Simulation summary

- RbPS3 in Immm, (110) surface, 21.4 Å film: HSE06 hybrid DFT calculated smallest direct gap 3.013 eV
- Cd3Zn2S3Se2 in Imm2: HISS calculated smallest direct gap 2.352 eV
- Ga4AlSb5 in I-4, (100) surface, 19.4 Å film: HISS calculated smallest direct gap 1.410 eV [experiment: Al0.2Ga0.8Sb (alloy, F-43m): band gap = 0.94 eV (300 K, cast ingot, p-type 8.6e17 to 2.8e18 cm-3, optical)]
- CsRbBr₂F₂ in No. 107, (100) facet, 8.3 Å slab: HSEsol+SOC calculated smallest direct gap 2.956 eV
- ordered MoS₀.₅Se₁.₅ in No. 26: HSE06+D3 calculated smallest direct gap 1.789 eV
- B3NPAs in Cm, (010) surface, 5.9 Å film: HSE06 hybrid DFT calculated smallest direct gap 2.398 eV
- AlBiS₂ in No. 166, (112̄0) facet, 7.0 Å slab: r²SCAN+SOC calculated smallest direct gap 0.317 eV
- SrScAgTe₃ in No. 11: HISS+SOC calculated smallest direct gap 1.200 eV, hole effective mass (harmonic mean over directions) 0.334 m0
- Cu₂HgGeSe₂Te₂ in No. 42, (110) facet, 11.9 Å slab: HSE06 hybrid DFT calculated smallest direct gap 0.620 eV
- In₃Ga₂P₂Sb₃ in No. 160: HISS+SOC (remark: doubtful: the k-points may have missed a band edge, or a crossing of bands) calculated smallest direct gap 0.162 eV
- InSbTe₂ in No. 166, (101̄0) facet, 7.7 Å slab: HSE06 hybrid DFT calculated smallest direct gap 0.592 eV
- Ag₂GeS₂Se in No. 36, (100) facet, 5.9 Å slab: HSE06 hybrid DFT calculated smallest direct gap 2.541 eV
- In₂Te₃ in No. 12: HISS calculated smallest direct gap 1.663 eV [experiment: In2Te3 (F-43m): smallest direct gap = 1.14 eV (298 K)]
- ordered GaSe₀.₂₅S₀.₇₅ in No. 12, 2D form, layer number N = 1: r²SCAN+D3(BJ) calculated smallest direct gap 2.880 eV
- FrCuO in No. 63: DFT-LDA calculated smallest direct gap 0.822 eV
- Ga₄AlAsSb₄ in No. 8, (010) facet, 4.3 Å slab: HSE06 hybrid DFT calculated smallest direct gap 1.984 eV
- WMo₄S₄Se₆ in No. 8, 2D form, layer number N = 1: HSE12 calculated smallest direct gap 2.188 eV, hole effective mass (harmonic mean over directions) 0.472 m0
- GaAl3AsSb3 in P3m1, (11-20) surface, 8.5 Å film: sX-LDA calculated smallest direct gap 1.661 eV
- Ca₅As₄P₄ in No. 12, (010) facet, 12.1 Å slab: HISS calculated smallest direct gap 2.288 eV
- ordered Hg₀.₄Zn₀.₆Te in No. 8: DFT-LDA calculated smallest direct gap 0.211 eV
- ZnP₂ in No. 33, (100) facet, 4.6 Å slab: WC calculated smallest direct gap 1.813 eV [experiment: bulk ZnP2 (P43212): smallest direct gap = 2.46 eV (at an unstated temperature)]
- InTaOBr₄ in No. 5, 2D form, layer number N = 1: r²SCAN+rVV10 calculated smallest direct gap 1.607 eV
- MgBiO₃ in No. 148, (112̄0) facet, 11.1 Å slab: r2SCAN meta-GGA calculated smallest direct gap 1.594 eV
- RhGeTe in No. 61, (001) facet, 11.5 Å slab: r2SCAN meta-GGA calculated smallest direct gap 0.637 eV